Within DFT-r2SCAN, tetragonal Sc2NiIr5B2 in P4/mbm is found to have a largest atom-resolved magnetic moment of 1.01 μ_B and an abs(P(E_F)) of 15 %.
Within r2SCAN+U, monoclinic Mn2FeF6 in C2/m (remark: the magnetic order is undecided) is found to have a largest atom-resolved magnetic moment of 4.24 μ_B, a magnetisation μ_0M of 0.00 T and an energy gain of the FM state over the most stable alternative spin configuration of -14 meV per magnetic atom.
Within r2SCAN+U, trigonal BiCr2O6 in P-31m is found to have a largest atom-resolved magnetic moment of 1.69 μ_B, a magnetisation μ_0M of 0.34 T, an abs(P(E_F)) of 93 % and an energy gain of the FM state over the most stable alternative spin configuration of 25 meV per magnetic atom.
Within r2SCAN+rVV10, orthorhombic K3Ni2Br4Cl3 in Immm is found to have a largest atom-resolved magnetic moment of 1.49 μ_B, a magnetisation μ_0M of 0.00 T and an energy gain of the FM state over the most stable alternative spin configuration of -199 meV per magnetic atom.
orthorhombic chromium dichloride in Pnnm was studied in DFT-r2SCAN, where its largest atom-resolved magnetic moment equals 3.40 μ_B, its magnetisation μ_0M equals 0.00 T and its energy gain of the FM state over the most stable alternative spin configuration equals -9 meV per magnetic atom. When it is measured, the ordered moment is 3.86 μB (distorted rutile, for Cr).
La4Si2Bi in I4/mmm was studied in DFT-r2SCAN, where its largest atom-resolved magnetic moment equals 0.06 μ_B, its magnetisation μ_0M equals 0.04 T and its abs(P(E_F)) equals 27 %.
monoclinic LiCoF4 in P2_1/c was studied in DFT-PBE, where its largest atom-resolved magnetic moment equals 2.86 μ_B, its magnetisation μ_0M equals 0.00 T and its energy gain of the FM state over the most stable alternative spin configuration equals -5 meV per magnetic atom. Measurements on LiCoF4 (P21/c) find an ordered moment of 3.62 μB (for Co, 2 K, neutron powder diffraction).
melilite Sr2CoSi2O7 was studied in DFT-r2SCAN, where its largest atom-resolved magnetic moment equals 2.45 μ_B, its magnetisation μ_0M equals 0.00 T and its energy gain of the FM state over the most stable alternative spin configuration equals -6 meV per magnetic atom. When it is measured, the ordered moment is 2.86 μB (single crystal, for Co, 2.3 K, single-crystal neutron diffraction) and the saturation moment per atom is 0.2917 μB (single crystal, in a saturating field, 2 K, high-field magnetization up to 32 T).
RbTc2O3F3 in Fdd2 was studied in r2SCAN+rVV10, where its largest atom-resolved magnetic moment equals 1.23 μ_B, its magnetisation μ_0M equals 0.00 T and its energy gain of the FM state over the most stable alternative spin configuration equals -282 meV per magnetic atom.
Within DFT-r2SCAN, Ca2MnSbO6 in P-1 is found to have a largest atom-resolved magnetic moment of 3.26 μ_B, a magnetisation μ_0M of 0.00 T and an energy gain of the FM state over the most stable alternative spin configuration of -2 meV per magnetic atom.
tetragonal ScMnNi2Sb2 in I-42d was studied in DFT-r2SCAN, where its largest atom-resolved magnetic moment equals 4.01 μ_B, its magnetisation μ_0M equals 0.44 T, its abs(P(E_F)) equals 59 % and its energy gain of the FM state over the most stable alternative spin configuration equals 57.9 meV per magnetic atom.
Within DFT-PBE, tetragonal CrRh in P4/mmm is found to have a largest atom-resolved magnetic moment of 1.93 μ_B, a magnetisation μ_0M of 0.00 T, an abs(P(E_F)) of 0.0 % and an energy gain of the FM state over the most stable alternative spin configuration of -79 meV per magnetic atom.
Within DFT-r2SCAN, NaCu3O4 in P4/mmm is found to have a largest atom-resolved magnetic moment of 0.53 μ_B, a magnetisation μ_0M of 0.00 T and an energy gain of the FM state over the most stable alternative spin configuration of -95 meV per magnetic atom.
monoclinic CrSiP2N6 in C2/c was studied in DFT-r2SCAN, where its largest atom-resolved magnetic moment equals 1.87 μ_B, its magnetisation μ_0M equals 0.00 T and its energy gain of the FM state over the most stable alternative spin configuration equals -2 meV per magnetic atom.
dolomite-type MnSn(BO3)2 was studied in DFT-PBE, where its largest atom-resolved magnetic moment equals 4.23 μ_B, its magnetisation μ_0M equals 0.00 T and its energy gain of the FM state over the most stable alternative spin configuration equals -5 meV per magnetic atom. When MnSn(BO3)2 (R-3) is measured, the saturation moment per atom is 0.502 μB (powder, in a saturating field, 1.8 K, saturation magnetization in fields up to 14 T).
Rb4Cu4Br11 in P4/mmm was studied in r2SCAN+rVV10, where its largest atom-resolved magnetic moment equals 0.26 μ_B, its magnetisation μ_0M equals 0.01 T, its abs(P(E_F)) equals 19 % and its energy gain of the FM state over the most stable alternative spin configuration equals 6 meV per magnetic atom.